Compound & Space group & Case & expt. & Theory & Remark & Result \\
\hline
TaZrSi2 & R-3m & +2% biaxial strain in the (0001) plane, other dimensions held & - & r2SCAN meta-GGA & - & DOS at EF 0.563 states/eV per atom; E(ε) − E(0) 13.16 meV per atom; half-trace of the in-plane stress tensor (compression negative) 5.641 GPa \\
Sc2O2Se & I4/mmm & - & - & GGA-PBEsol & - & formation energy per atom -2.97 eV atom⁻¹ \\
AlBAs2 & R3m & - & - & PET-OMAD-S (machine-learned potential) & - & softest optical mode frequency at q = 0 (negative if unstable) 81.64 cm-1 \\
rock-salt ZnO & Fm-3m & - & ZnO (wurtzite, P63mc): hole mass 0.59 m_e & AM05 & - & reciprocal of the direction-averaged inverse hole effective mass 0.767 m0 \\
ZnSe & R3m & +1.5% biaxial strain in the (0001) plane & - & GGA-PBEsol & - & εzz (z normal to the (0001) plane) -0.949 % \\
BaPbZr2O6 & Cm & - & - & DFT-LDA & - & volume per atom 14.2 Å³/atom \\
RuCoPdNi & Pmmm & same cell size and shape as FeCoPdNi & - & PBE+D2 & - & DOS near EF (about ±0.2 eV) 1.413 states/eV per atom; mean carrier speed at the Fermi energy 2.654 10⁵ m/s; spin polarization ratio near the Fermi energy -16.87 %; largest atomic spin magnetic moment 1.771 Bohr magnetons \\
CuSnO2 & P4mm & -1.5% (001) biaxial strain & - & rev-vdW-DF2 & doubtful & DOS near EF (about ±0.2 eV) 0.310 states/eV per atom; mean carrier speed at the Fermi energy 4.161 10⁵ m/s \\
InBNP & P3m1 & under 12 GPa & - & PBE+D3 & - & volume per atom 12.9 Å³/atom \\
In3AlO6 & R3 & - & - & DFT-LDA & doubtful: it includes the strain energy of another functional's geometry & formation energy per atom -2.20 eV atom⁻¹ \\
YScBN3 & Imm2 & - & - & AM05 & - & conduction-band effective mass 0.44 m0 \\
MnPt3Ni2 & P2/m & - & - & PET-OMat-S (machine-learned potential) & - & volume per atom 13.3 Å³/atom \\
Ge5SiN8 & R-3m & (11-20) plane strained biaxially by +2.25%, remaining dimensions unchanged & - & GGA-PBE & - & mean nearest-neighbour distance 1.962 Å; distance from silicon to the closest atom in its first coordination shell 1.958 Å; longest Si–neighbour distance in the first coordination sphere 1.970 Å \\
BaLaSi4 & P2/m & - & - & r²SCAN+D3(BJ) & - & DOS near EF (about ±0.2 eV) 0.448 states/eV per atom \\
KMgBi & P4/nmm & shear strain of +2.25% between the [100] and [001] directions & - & PBE+D3 & - & softest optical mode frequency at q = 0 (negative if unstable) 52.42 cm-1 \\
YSc & P-6m2 & -2.4% (0001) biaxial strain & - & PBEsol+SOC & - & calculated band gap Eg 0.00 eV \\
Sb2S3 & R-3m & - & - & PBE+D3(BJ) & - & softest optical mode frequency at q = 0 (negative if unstable) 56.41 cm-1 \\
In4N2PSb & Cm & -1% (001) biaxial strain & - & PET-OMat-S (machine-learned potential) & - & E(ε) − E(0) 1.306 meV per atom; half-trace of the in-plane stress tensor (compression negative) -0.912 GPa \\
B1 CaO & - & under 6 GPa & CaO (Fm-3m) at ambient pressure: volume 13.95 Å³/atom (298 K, diffraction) & TPSS & - & volume per atom 13.3 Å³/atom \\
WMoO6 & P4/mmm & under 8 GPa & - & PET-OMat-S (machine-learned potential) & - & volume per atom 13.6 Å³/atom \\
orthorhombic SiSe2 & - & (100) plane strained biaxially by +1%, remaining dimensions unchanged & - & r²SCAN+D3(BJ) & - & conduction-band effective mass 0.70 m0 \\
Hf3ZrSe8 & - & sheet, +6% uniaxial strain along a shortest lattice vector, other dimensions held & - & HSE03 & - & ionisation energy 6.13 eV \\
cubic AlSb & - & - & band gap 1.58 eV (zincblende, 300 K) & GGA-PBE & - & calculated band gap Eg 1.23 eV \\
AgCu2Sn & P-6m2 & -1.6% biaxial strain in the (0001) plane & - & r2SCAN meta-GGA & - & a 4.051 Å; lattice constant c 4.912 Å; volumetric mass density 8.410 g cm⁻³; mean nearest-neighbour distance 2.546 Å; distance from copper to the closest atom in its first coordination shell 2.450 Å; longest Cu–neighbour distance in the first coordination sphere 2.643 Å \\